DFT results

GGA-PBEsol run on Pd3Pt3Cu2 (space group #71) finished: longitudinal sound speed in the polycrystalline material = 4.529 km/s, polycrystalline transverse sound velocity = 2.092 km/s, θ_D from the mean sound velocity = 291.5 K
r²SCAN run on KCs4CuO2Se (space group #123) finished: electron effective mass = 0.51 mₑ
r²SCAN run on InAl4PAs4 (space group #160) finished: directionally averaged hole effective mass (harmonic mean) = 0.292 mₑ
PET-MAD-S 1.6 (machine-learned potential) run on BaSrScNbO6 (space group Cm) finished: cell volume per atom = 13.6 Å^3/atom
vdW-DF3-opt1 run on CoIrSb2Te2 (space group P21) finished: electron effective mass = 0.98 mₑ
GGA-PBEsol run on SrLuAgSe3 (space group #63) finished: directionally averaged hole effective mass (harmonic mean) = 0.342 mₑ, G_H = 21.78 GPa, aggregate Young's modulus Y (VRH) = 57.40 GPa, Voigt-Reuss-Hill Poisson ratio ν_VRH = 0.317, longitudinal sound speed in the polycrystalline material = 3.417 km/s
HSE12 run on GaNbO4 (gallium niobate) (space group #82), lattice fixed to that of GaVO4 finished: calculated direct band gap = 7.142 eV
GGA-PBEsol run on InGa2Al3As6 (space group #156) finished: cell volume per atom = 23.7 Å^3/atom
r²SCAN+rVV10 run on SnS (space group Cmc21), at 1 GPa finished: cell volume per atom = 23.9 Å^3/atom [expt.: SnS (Pnma) at ambient pressure: volume = 24.19 Å³/atom (diffraction)]
GFN1-xTB (tight binding) run on TiN (titanium nitride) (space group #160) finished: cell volume per atom = 9.5 Å^3/atom [expt.: TiN (Fm-3m): volume = 9.51 Å³/atom (diffraction)]
PET-OMat-S (machine-learned potential) run on Ca2AuAs (space group Fm-3m) finished: lowest optical phonon frequency at Γ (imaginary shown as negative) = 66.12 cm-1
r²SCAN run on SrCaSc4O8 (space group #216) finished: a = 9.164 Å, density = 3.759 g/cm^3, average nearest-neighbor distance = 2.151 Å
r²SCAN run on SrLa2S2F4 (space group #139), +0.5% (001) biaxial strain finished: cell volume per atom = 18.2 Å^3/atom
r²SCAN run on BeInAlTeSe3 (space group #1) finished: cell volume per atom = 26.0 Å^3/atom
SevenNet-l3i5 (machine-learned potential) run on La2O2Te (lanthanum oxytelluride) (space group #164) finished: C44 = 37.33 GPa, Voigt-Reuss-Hill Poisson ratio ν_VRH = 0.288, longitudinal sound speed in the polycrystalline material = 4.203 km/s, polycrystalline transverse sound velocity = 2.293 km/s, θ_D from the mean sound velocity = 268.4 K
MS2 run on Sn2Ge5Si (space group #156) finished: calculated VBM–CBM gap = 0.00 eV
r²SCAN run on AuAlSe2 (space group #166) finished: directionally averaged hole effective mass (harmonic mean) = 0.506 mₑ
LC-ωPBE run on FeF4 (iron tetrafluoride) (space group #65) (remark: not the ground state) finished: magnetization M = 0.00 μB/atom
r²SCAN run on L1₁-ordered PtCu (remark: without LO-TO splitting) finished: top zone-centre optical mode = 238 cm-1
HSE run on KInSe2 (space group #164), lattice fixed to that of KScSe2 finished: calculated direct band gap = 2.323 eV [expt.: KInSe2 (C2/c): optical gap = 2.71 eV (at an unstated temperature, from a Tauc plot of absorption, on a film)]
GGA-PBEsol run on VPdGe (space group #189) (remark: not the ground state) finished: cell volume per atom = 14.6 Å^3/atom
HSE run on Sb2Ti4O11 (space group #12) finished: lowest optical phonon frequency at Γ (imaginary shown as negative) = -167.7 cm-1
HSE run on TaPd6Sn (space group #123) finished: average DOS within approximately ±0.2 eV of the Fermi level = 0.360 states/eV per atom, G_H = 77.43 GPa, aggregate Young's modulus Y (VRH) = 204.1 GPa, C11 = 274.4 GPa, C12 = 148.5 GPa, C13 = 145.0 GPa
GGA-PBEsol run on YPd6Ga (space group #123) finished: cell volume per atom = 15.6 Å^3/atom